{"formula": "2H-WSe2", "sg": "P63/mmc", "case": "+3% shear strain between [11-20] and [0001]", "xc": "DFT-LDA", "theoretical energy gap [eV]": 0.96, "lab value": "unstrained WSe2 (P63/mmc): band gap = 1.2 eV (indirect)"}
{"formula": "ordered Ge0.25Si0.75", "sg": "I-42d", "case": "-3% uniaxial strain along [100]", "xc": "HSE06 hybrid DFT", "theoretical energy gap [eV]": 0.65}
{"formula": "Ga2Te3", "sg": "I4_1md", "case": "+0.75% biaxial strain in the (001) plane", "xc": "HSE06 hybrid DFT", "theoretical energy gap [eV]": 1.75, "lab value": "unstrained Ga2Te3 (sphalerite type, F-43m): band gap = 1.1 eV"}
{"formula": "CuHg2AlS4", "sg": "I-4", "xc": "rVV10", "remark": "doubtful: the gap is so narrow that the bands may be crossed or inverted", "theoretical energy gap [eV]": 0.13}
{"formula": "AlB7N8", "sg": "P3m1", "case": "+1% biaxial strain in the (0001) plane", "xc": "DFT-LDA", "theoretical energy gap [eV]": 3.31}
{"formula": "Sn2HfS2Se4", "sg": "P3m1", "xc": "r²SCAN+D3(BJ)", "theoretical energy gap [eV]": 0.87}
{"formula": "chalcopyrite CuAlTe2", "case": "at 1.5 GPa", "xc": "DD-r²SCANH", "theoretical energy gap [eV]": 2.20, "lab value": "CuAlTe2 (I-42d) at ambient pressure: band gap = 2.06 eV (approximate)"}
{"formula": "PdTe5", "sg": "P2/m", "case": "+5.4% shear strain between [100] and [010]", "xc": "WC", "theoretical energy gap [eV]": 0.00}
{"formula": "Mg2AsH", "sg": "R-3m", "xc": "vdW-DF", "theoretical energy gap [eV]": 2.01}
{"formula": "LiRbS", "sg": "P4_2/mmc", "xc": "evGW0@r²SCAN", "theoretical energy gap [eV]": 3.34}
{"formula": "ScHOSe", "sg": "P21/m", "xc": "HISS", "theoretical energy gap [eV]": 2.72}
{"formula": "Ti2CuAs4", "sg": "P-4m2", "xc": "LAK", "theoretical energy gap [eV]": 0.00}
{"formula": "W3Cr5", "sg": "P4/mmm", "case": "on the lattice of V3Cr5", "xc": "HISS+SOC", "theoretical energy gap [eV]": 0.00}
{"formula": "La2Ni2Al", "sg": "Immm", "xc": "AM05", "theoretical energy gap [eV]": 0.00}
{"formula": "As4Se3", "sg": "R-3m", "case": "at 1.5 GPa", "xc": "rev-vdW-DF2", "theoretical energy gap [eV]": 0.00}
{"formula": "YSF", "sg": "P4/nmm", "xc": "HSE06 hybrid DFT", "theoretical energy gap [eV]": 3.10}
{"formula": "Ag2CuAl3", "sg": "Cmmm", "xc": "HSE12s", "theoretical energy gap [eV]": 0.00}
{"formula": "CaCuO2", "sg": "C2/m", "case": "on the lattice of CaAuO2", "xc": "HSEsol", "theoretical energy gap [eV]": 1.18, "lab value": "unstrained CaCuO2 (P4/mmm): band gap = 1.5 eV"}
{"formula": "BaTiP2", "sg": "C2/m", "xc": "TM", "theoretical energy gap [eV]": 0.00}
{"formula": "Cd2Zn2S3Se", "sg": "P3m1", "xc": "DFT (PBEsol)", "theoretical energy gap [eV]": 0.75}
{"formula": "Cs2RbScF6", "sg": "Fm-3m", "case": "on the lattice of Cs2RbAlF6", "xc": "evGW0@r²SCAN", "theoretical energy gap [eV]": 11.12}
{"formula": "Cs3FI2", "sg": "P-3m1", "xc": "rSCAN", "theoretical energy gap [eV]": 4.26}
{"formula": "MnCo2Ga3", "sg": "P4/mmm", "case": "-1.2% biaxial strain in the (110) plane", "xc": "PBEsol+DMFT", "theoretical energy gap [eV]": 0.00}
{"formula": "Cu2CdGeSeTe3", "sg": "Cm", "xc": "r2SCAN meta-GGA", "remark": "doubtful: the gap is so narrow that the bands may be crossed or inverted", "theoretical energy gap [eV]": 0.11}
{"formula": "GeSi2C2Sn", "sg": "P3m1", "case": "+3.6% shear strain between [1-100] and [11-20]", "xc": "DFT-LDA", "theoretical energy gap [eV]": 0.00}
{"formula": "zinc-blende CdS", "sg": "F-43m", "case": "+0.75% uniaxial strain along [111]", "xc": "HSE06 hybrid DFT", "theoretical energy gap [eV]": 2.11, "lab value": "unstrained CdS (F-43m): band gap = 2.5 eV"}
{"formula": "wurtzite GaN", "sg": "P63mc", "xc": "HSE06 hybrid DFT", "theoretical energy gap [eV]": 3.24, "lab value": "band gap = 3.4 eV (2H)"}
{"formula": "Pb3S2Se", "sg": "Immm", "xc": "r2SCAN meta-GGA", "theoretical energy gap [eV]": 0.66}
{"formula": "Ti3VW2Rh3Ga3", "sg": "Imm2", "xc": "HSE06 hybrid DFT", "remark": "not the ground state", "theoretical energy gap [eV]": 0.00}
{"formula": "V2CO", "sg": "P4/mmm", "xc": "DFT (PBEsol)", "remark": "not the ground state", "theoretical energy gap [eV]": 0.00}
{"formula": "LuTaGe4", "sg": "Amm2", "xc": "DFT-LDA", "theoretical energy gap [eV]": 0.00}
{"formula": "Ca2MgPAs", "sg": "Cmc21", "case": "+2.4% biaxial strain in the (010) plane", "xc": "mTASK", "theoretical energy gap [eV]": 2.55}